DFT results

As measured, bulk Ga (Cmce) has a band gap of 0 eV (a metal, no gap). PBE gives a (010)-oriented surface of gallium-I (19.1 Å film) a theoretical band gap Eg of 0.00 eV.
PBEsol gives the (11-20) surface of SnGe3 (P3m1) (6.2 Å film, hydrogen-capped) a theoretical band gap Eg of 1.72 eV.
Experiment gives SnSe2 (P-3m1) a band gap of 1.0 eV (1T layered hexagonal (trigonal), optical absorption). HSE06@PBE gives 1T-SnSe2 (P-3m1) a theoretical band gap Eg of 0.90 eV.
When bulk CdS (P63mc) is measured, the band gap is 2.42 eV. revTPSS predicts that the (10-10) surface of wurtzite CdS (P63mc) (14.3 Å film) has a theoretical band gap Eg of 1.55 eV.
PBE predicts that a (100)-oriented surface of orthorhombic In₂GaTe₃ (indium gallium telluride) (Immm, #71) (8.7 Å film) has a theoretical band gap Eg of 0.00 eV.
HSE06 gives monoclinic ordered CuInS₀.₅Te₁.₅ (C2, #5) a theoretical band gap Eg of 0.82 eV.
PBE gives Pt2Ge3 (Pnma) a theoretical band gap Eg of 0.00 eV.
HSEsol gives In2GaAs3 (I-4m2) a theoretical band gap Eg of 0.52 eV.
Experiment gives CaSe (Fm-3m) a band gap of 3.85 eV (NaCl structure, 2 K, indirect, X-Gamma). LDA gives rock-salt calcium selenide (Fm-3m, #225) a theoretical band gap Eg of 1.75 eV.
LDA predicts that a (10-10)-oriented surface of trigonal PtCuSn₂ intermetallic (P-3m1, #164) (14.2 Å film) has a theoretical band gap Eg of 0.00 eV.
LDA predicts that the (010) surface of LuScAlN3 (Imm2) (4.5 Å film) has a theoretical band gap Eg of 0.88 eV.
In the lab, AlN (F-43m) shows a band gap of 5.34 eV (zinc blende, indirect). r2SCAN gives 3C-aluminum nitride a theoretical band gap Eg of 3.92 eV.
LDA predicts that a (010)-oriented surface of Sr2PbO4-type cadmium stannate (10.0 Å film) has a theoretical band gap Eg of 0.74 eV.
PBE gives a (100)-oriented surface of tetragonal LiBe₂PbGe (lithium beryllium lead germanide) (P4/nmm, #129) (5.9 Å film) a theoretical band gap Eg of 0.00 eV.
As measured, bulk CoTiO3 (R-3) has a band gap of 2.25 eV. PBEsol predicts that the (0001) surface of CoTiO3 (R-3) (18.4 Å film) has a theoretical band gap Eg of 0.00 eV.
HSE06@PBE gives a (010)-oriented surface of orthorhombic ordered Hf₀.₅Zr₀.₅O₂ (Pmmn, #59) (7.2 Å film) a theoretical band gap Eg of 5.48 eV.
LDA gives an atomically thin sheet of monoclinic ordered Hf₀.₅Zr₀.₅SSe (Cm, #8) (1 layer) a theoretical band gap Eg of 0.54 eV.
PBEsol predicts that a (10-10)-oriented surface of rhombohedral Al₂NP (R-3m, #166) (5.4 Å film) has a theoretical band gap Eg of 0.00 eV.
HSE06 predicts that a (010)-oriented surface of sinoite (disilicon dinitride oxide) (5.5 Å film) has a theoretical band gap Eg of 3.99 eV.
PBE predicts that a (11-20)-oriented surface of rhombohedral RuIr intermetallic (R-3m, #166) (9.5 Å film) has a theoretical band gap Eg of 0.00 eV.
r2SCAN predicts that MgCd2Zn2HgO6 (Cm) has a theoretical band gap Eg of 0.41 eV.
HSE06@PBE predicts that B2PN (P-4m2) has a theoretical band gap Eg of 1.25 eV.
HSE06@PBE predicts that the (001) surface of GeSiO4 (P21) (14.1 Å film) has a theoretical band gap Eg of 4.84 eV.
PBEsol gives a (110)-oriented surface of tetragonal Zr₄TaC₅ (zirconium tantalum carbide) (I4/mmm, #139) (6.9 Å film) a theoretical band gap Eg of 0.00 eV.
In experiments on GeSe (Pnma), the band gap is 1.16 eV (orthorhombic). rSCAN gives alpha-germanium selenide a theoretical band gap Eg of 0.86 eV.
HSE06@PBE gives monoclinic ordered Sn₀.₇₅Ge₀.₂₅Se₂ (P2/m, #10) a theoretical band gap Eg of 0.84 eV.
In the lab, C (graphene) shows a band gap of 0.0 eV (monolayer, large-area graphene, zero-gap). PBEsol predicts that an atomically thin sheet of orthorhombic carbon (C) (Fmmm, #69) (1 layer) has a theoretical band gap Eg of 0.00 eV.
PW91 predicts that a (100)-oriented surface of orthorhombic AgCu₂Sn intermetallic (Pmmn, #59) (8.8 Å film) has a theoretical band gap Eg of 0.00 eV.
PBE gives a (11-20)-oriented surface of rhombohedral MgZrN₂ (magnesium zirconium nitride) (R-3m, #166) (4.8 Å film) a theoretical band gap Eg of 0.00 eV.
Experiment gives Na3Bi (6-layer polytype, P63/mmc) a band gap of 0.07 eV (film, 4 layers, 4.5 K, scanning tunnelling spectroscopy). LDA predicts that a (110)-oriented surface of cubic sodium bismuthide (10.8 Å film) has a theoretical band gap Eg of 0.00 eV.
PBE predicts that tetragonal ordered Mg₀.₂₅Cd₀.₅Zn₀.₂₅Te (I-4, #82) has a theoretical band gap Eg of 1.13 eV.
HSE03 gives B2PSb (P3m1) a theoretical band gap Eg of 0.81 eV.